First-principles data

Fe4YBa2O8 (space group Cmmm, No. 65); PBE+U; lattice constant a: 4.039 Å; lattice constant b: 27.32 Å; lattice constant c: 3.937 Å
InAg2Au (space group Fm-3m, No. 225); DFT (PBE); lattice constant a: 6.727 Å; density: 11.51 g/cm³; mean distance to the nearest neighbour: 2.913 Å; shortest distance from Ag to its first shell of neighbours: 2.913 Å; longest distance from Ag to its first shell of neighbours: 2.913 Å
Zn3CoCsF9 (space group P-6c2, No. 188); PBE+U; lattice constant a: 7.528 Å; lattice constant c: 11.13 Å
Zn3HgCdTe5 (space group Cm, No. 8); DFT (PBEsol); lattice constant a: 22.90 Å; lattice constant b: 4.403 Å; lattice constant c: 6.259 Å; density: 6.276 g/cm³; mean distance to the nearest neighbour: 2.665 Å; β of the conventional cell: 105.9 °
CrZnCsF6 (space group Imma, No. 74); PBE+U; lattice constant a: 7.415 Å; lattice constant b: 7.474 Å; lattice constant c: 10.64 Å
PBr3 (space group P63, No. 173), -0.5% (0001) biaxial strain; r²SCAN+D3(BJ); lattice constant a: 6.615 Å; lattice constant c: 7.018 Å; density: 3.380 g/cm³; mean distance to the nearest neighbour: 2.237 Å; shortest distance from Br to its first shell of neighbours: 2.237 Å; longest distance from Br to its first shell of neighbours: 2.237 Å; vs experimental value: unstrained PBr3 (Pnma): density 3.47 g/cm³ (from unit cell)
ordered CuSe0.5Te0.5 (space group P-6m2, No. 187), -0.8% axial strain in the [0001] direction; DFT (PBEsol); lattice constant a: 4.010 Å; lattice constant c: 5.184 Å; density: 7.677 g/cm³; mean distance to the nearest neighbour: 2.582 Å; shortest distance from Te to its first shell of neighbours: 2.673 Å; longest distance from Te to its first shell of neighbours: 2.673 Å
ordered CdSe0.5Te0.5 (space group P3m1, No. 156), +1.6% (0001) biaxial strain; DFT (PBEsol); lattice constant a: 4.504 Å; lattice constant c: 7.159 Å; density: 5.695 g/cm³; mean distance to the nearest neighbour: 2.689 Å; shortest distance from Te to its first shell of neighbours: 2.781 Å; longest distance from Te to its first shell of neighbours: 2.812 Å
Ga5Cu3Gd2 (space group Ibam, No. 72); PBE+U; lattice constant a: 10.33 Å; lattice constant b: 11.77 Å; lattice constant c: 5.900 Å
AgIn3 (space group I4/mmm), +2% biaxial strain in the (001) plane; DFT (PBEsol); lattice constant a: 4.590 Å; lattice constant c: 8.699 Å; density: 8.197 g/cm³; mean distance to the nearest neighbour: 3.162 Å; shortest distance from Ag to its first shell of neighbours: 3.162 Å; longest distance from Ag to its first shell of neighbours: 3.246 Å
HfSiC2 (space group P63mc); DFT (PBE); lattice constant a: 3.309 Å; lattice constant c: 11.18 Å; density: 7.224 g/cm³; mean distance to the nearest neighbour: 1.976 Å
LaNi2Ge2 (space group I4/mmm), -0.5% uniaxial strain along [001]; DFT (PBEsol); lattice constant a: 4.160 Å; lattice constant c: 9.737 Å; density: 7.914 g/cm³; mean distance to the nearest neighbour: 2.531 Å; shortest distance from Ni to its first shell of neighbours: 2.364 Å; longest distance from Ni to its first shell of neighbours: 2.364 Å; vs experimental value: unstrained LaNi2Ge2 (ThCr2Si2-type body-centred tetragonal, I4/mmm): a = 4.186, c = 9.904 Å (300 K, powder XRD)
MnFe10Cu4Ge5 (space group R-3m); DFT (PBE); lattice constant a: 4.077 Å; lattice constant c: 49.83 Å
AlInAsSb (space group P3m1, No. 156), -2% axial strain in the [11-20] direction; DFT (LDA); lattice constant a: 4.265 Å; lattice constant c: 7.105 Å; density: 5.092 g/cm³; mean distance to the nearest neighbour: 2.580 Å; shortest distance from As to its first shell of neighbours: 2.530 Å; longest distance from As to its first shell of neighbours: 2.614 Å
CoSe (space group P63/mmc, No. 194), +1.5% axial strain in the [0001] direction; DFT (PBEsol); lattice constant a: 3.538 Å; lattice constant c: 5.191 Å; density: 8.137 g/cm³; mean distance to the nearest neighbour: 2.420 Å; shortest distance from Co to its first shell of neighbours: 2.420 Å; longest distance from Co to its first shell of neighbours: 2.596 Å; vs experimental value: unstrained CoSe (freboldite, P63/mmc): a = 3.61, c = 5.28 Å; unstrained CoSe (hexagonal, P63/mmc): density 7.65 g/cm³ (298 K)
KFeW2O8 (space group P-3m1); PBE+U; lattice constant a: 5.812 Å; lattice constant c: 7.302 Å
Zn2Hg2S3Se (space group P3m1, No. 156), +2.4% (11-20) biaxial strain; DFT (PBE); lattice constant a: 4.127 Å; lattice constant c: 27.70 Å; density: 5.888 g/cm³; mean distance to the nearest neighbour: 2.468 Å; shortest distance from Zn to its first shell of neighbours: 2.364 Å; longest distance from Zn to its first shell of neighbours: 2.530 Å
Ga2TeSe (space group P-3m1), -1% biaxial strain in the (0001) plane; PBE+D3(BJ); lattice constant a: 3.894 Å; lattice constant c: 16.35 Å; density: 5.352 g/cm³; mean distance to the nearest neighbour: 2.510 Å; shortest distance from Se to its first shell of neighbours: 2.516 Å; longest distance from Se to its first shell of neighbours: 2.516 Å
Cr3KAs5O19 (space group Cm, No. 8); PBE+U; lattice constant a: 9.285 Å; lattice constant b: 14.51 Å; lattice constant c: 6.480 Å; β of the conventional cell: 101.3 °
PbTiO3 (space group Amm2), +1% biaxial strain in the (001) plane; DFT (PBE); lattice constant a: 3.947 Å; lattice constant b: 5.749 Å; lattice constant c: 5.809 Å; density: 7.636 g/cm³; mean distance to the nearest neighbour: 1.986 Å; shortest distance from Ti to its first shell of neighbours: 1.833 Å; vs experimental value: unstrained PbTiO3 (P4mm): density 7.9 g/cm³ (single crystal)
SmRuSi (space group P4/nmm); DFT (PBE); lattice constant a: 4.256 Å; lattice constant c: 6.802 Å; density: 7.533 g/cm³; mean distance to the nearest neighbour: 2.645 Å; vs experimental value: a = 4.183, c = 6.686 Å (diffraction)
TiSeS (space group P-3m1, No. 164), +1.6% axial strain in the [11-20] direction; PBE+D3(BJ); lattice constant a: 3.417 Å; lattice constant c: 11.36 Å; density: 4.550 g/cm³; mean distance to the nearest neighbour: 2.471 Å; shortest distance from Se to its first shell of neighbours: 2.525 Å; longest distance from Se to its first shell of neighbours: 2.537 Å
Sm2Te3 (space group Pnma, No. 62); DFT (LDA); lattice constant a: 12.00 Å; lattice constant b: 4.356 Å; lattice constant c: 11.38 Å; density: 7.628 g/cm³; mean distance to the nearest neighbour: 3.099 Å; vs experimental value: density 7.31 g/cm³ (orthorhombic)
MnMg4O5 (space group R-3m, No. 166); DFT (PBE); lattice constant a: 3.034 Å; lattice constant c: 37.31 Å; density: 3.888 g/cm³; mean distance to the nearest neighbour: 2.137 Å; shortest distance from Mg to its first shell of neighbours: 2.120 Å; longest distance from Mg to its first shell of neighbours: 2.137 Å
NbW3Se8 (space group Imm2), -1% biaxial strain in the (010) plane; PBE+D3(BJ); lattice constant a: 3.284 Å; lattice constant b: 25.41 Å; lattice constant c: 5.688 Å; density: 8.928 g/cm³; mean distance to the nearest neighbour: 2.537 Å; shortest distance from Se to its first shell of neighbours: 2.527 Å
Zn2As2O7 (space group C2/m), +1% biaxial strain in the (100) plane; DFT (PBE); lattice constant a: 6.706 Å; lattice constant b: 8.698 Å; lattice constant c: 4.924 Å; density: 4.697 g/cm³; mean distance to the nearest neighbour: 1.780 Å; shortest distance from O to its first shell of neighbours: 1.713 Å
NiPdGe2 (space group P21/m, No. 11), +1.5% (010) biaxial strain; DFT (PBEsol); lattice constant a: 5.603 Å; lattice constant b: 3.427 Å; lattice constant c: 6.078 Å; density: 8.831 g/cm³; mean distance to the nearest neighbour: 2.393 Å; shortest distance from Ge to its first shell of neighbours: 2.332 Å
CaPbZrTiO6 (space group Pm), +1% biaxial strain in the (010) plane; DFT (PBEsol); lattice constant a: 4.380 Å; lattice constant b: 3.887 Å; lattice constant c: 7.931 Å; density: 5.933 g/cm³; mean distance to the nearest neighbour: 2.009 Å; shortest distance from Ti to its first shell of neighbours: 1.757 Å
MoSnS2Se2 (space group P3m1, No. 156), -0.8% (0001) biaxial strain; PBE+D3(BJ); lattice constant a: 3.404 Å; density: 5.902 g/cm³; mean distance to the nearest neighbour: 2.546 Å; shortest distance from S to its first shell of neighbours: 2.453 Å; longest distance from S to its first shell of neighbours: 2.557 Å
Pd3CoGeSi3 (space group Pm, No. 6), +1% (001) biaxial strain; DFT (PBEsol); lattice constant a: 5.554 Å; lattice constant b: 3.398 Å; lattice constant c: 6.013 Å; density: 7.830 g/cm³; mean distance to the nearest neighbour: 2.372 Å; shortest distance from Ge to its first shell of neighbours: 2.388 Å
tetragonal BiOBr (space group P4/nmm), +2.4% biaxial strain in the (001) plane; PBE+D3(BJ); lattice constant a: 4.031 Å; lattice constant c: 7.781 Å; density: 8.009 g/cm³; mean distance to the nearest neighbour: 2.645 Å; shortest distance from Br to its first shell of neighbours: 3.215 Å; longest distance from Br to its first shell of neighbours: 4.031 Å; vs experimental value: unstrained BiOBr (PbFCl type, P4/nmm): a = 3.916, c = 8.077 Å; unstrained BiOBr (tetragonal, E0_1 type, P4/nmm): density 8.082 g/cm³
Zn2Cd2MgTe5 (space group Imm2, No. 44), +2% (001) biaxial strain; DFT (PBEsol); lattice constant a: 4.536 Å; lattice constant b: 4.542 Å; lattice constant c: 30.95 Å; density: 5.302 g/cm³; mean distance to the nearest neighbour: 2.720 Å; shortest distance from Mg to its first shell of neighbours: 2.779 Å